[HSE06] Hf2TiSe6 [C2/m]: calculated band gap = 0.7 eV
[SCAN] δ′-niobium mononitride [P6₃/mmc], ε_biax = +0.5% in the (11-20) plane: volume = 11 Å³ per atom; vs measured: unstrained NbN (P63/mmc): volume = 10.55 Å³/atom (diffraction)
[rVV10] Al2TeSBr2 [P-1]: volume = 30 Å³ per atom
[EV93] In₆WO₁₂ [R-3], -3.6% uniaxial deformation along [0001]: mean electronic relative permittivity = 4.834, long-wavelength refractive index (mean over directions) = 2.199, birefringence (extraordinary less ordinary index) = -0.073
[HSE06] NaAg₃HfS₄ [P-43m], [001]–[110] shear strain: +1.12%: calculated smallest direct gap = 2.950 eV
[HSE06] In₆GaP₃As₄ [R3m]: calculated band gap = 0.7 eV
[PET-OMAD-S (machine-learned potential)] CdHgZnSe3 [Imm2] (remark: without LO-TO splitting): highest zone-center phonon = 201 cm⁻¹
[r2SCAN] Ca₅VO₆ [C2/m], +2% uniaxial deformation along [010] (remark: not the ground state): volume = 13 Å³ per atom
[LDA] Rb2LaBiTe2S2 [P2/m]: volume = 33 Å³ per atom
[vdW-DF-cx] Nb₃MoS₈ [R3m], ε_biax = -3% in the (0001) plane: density of states within about 0.4 eV of the Fermi level = 0.630 states/eV per atom
[rVV10] GeAsSe [Pnna], ε_biax = +3% in the (001) plane: energy relative to the unstrained cell = 10.59 meV/atom, mean in-plane stress, positive in tension = 2.022 GPa
[PBEsol] rutile-type ruthenium(IV) oxide, -2.25% biaxial strain parallel to (001), zero out-of-plane strain (remark: without LO-TO splitting): highest zone-center phonon = 788 cm⁻¹; vs measured: unstrained RuO2 (rutile, P42/mnm): highest zone-centre phonon = 716 cm⁻¹ (single crystal, B2g, highest of Raman-active modes only, Raman scattering)